Simulation summary

Rh5Al3 (Cmmm) / PBEsol / energy of formation: -0.74 eV/atom
fcc tungsten / r2SCAN / volume: 16.3 Å³/atom; vs measured: W (Im-3m): volume = 15.85 Å³/atom (diffraction)
Ti2Mo2Se3Te5 (Cm), pressurized to 8 GPa / rev-vdW-DF2 / calculated band gap: 0.00 eV
Zr3Pt4P4 (I-42m) / r2SCAN+D3(BJ) / hole mass (harmonic mean over directions): 0.282 m_e
Mn2FeSn (P4/mmm) / LDA / density of states within about 0.2 eV of the Fermi level: 0.818 states/eV per atom / mean Fermi velocity: 2.299 10⁵ m/s / spin polarisation near the Fermi level: 13.54 % / largest spin moment on one atom: 2.029 μB / magnetocrystalline anisotropy (positive for an easy axis): 0.020 meV/atom / magnetocrystalline anisotropy per volume (positive for an easy axis): 0.238 MJ/m³
K2MnGeF6 (R-3), UUD spin structure / HSE06 / net moment: 0.17 μB/atom
TiSn2NbTe8 (P3m1) / rVV10 / elastic constant C33: 40.31 GPa / elastic constant C44: 9.30 GPa / Poisson's ratio (Hill average): 0.332
Ir3Cd7 (Im-3m) / r2SCAN / volume: 21.0 Å³/atom
MgZrIrCo (P-43m) / MS2 (remark: doubtful: it includes the strain energy of another functional's geometry) / energy relative to the F-43m order: -7.246 meV/atom
cubic BaNbO3 / WC / density of states within about 0.2 eV of the Fermi level: 0.251 states/eV per atom
NbSn3S5Se3 (Cm) / PBEsol / volume: 24.0 Å³/atom
In2GaAlP4 (P3m1) / r2SCAN+D3(BJ) / volume: 22.7 Å³/atom
Ge3TeSeS4, sheet / r2SCAN / hole mass (harmonic mean over directions): 0.404 m_e
InAlCl6 (C2) / r2SCAN+rVV10 / hole mass (harmonic mean over directions): 2.065 m_e / median energy of the optical transitions: 10.03 eV
delafossite PdCoO2, [1-100], [0001] shear strain component = +3% / PBEsol / density of states within about 0.2 eV of the Fermi level: 0.164 states/eV per atom / mean Fermi velocity: 5.214 10⁵ m/s / energy relative to the unstrained cell: 1.740 meV/atom / shear stress: 1.847 GPa
C9H7N3OSe (P-1) / rVV10 / bulk modulus: 15 GPa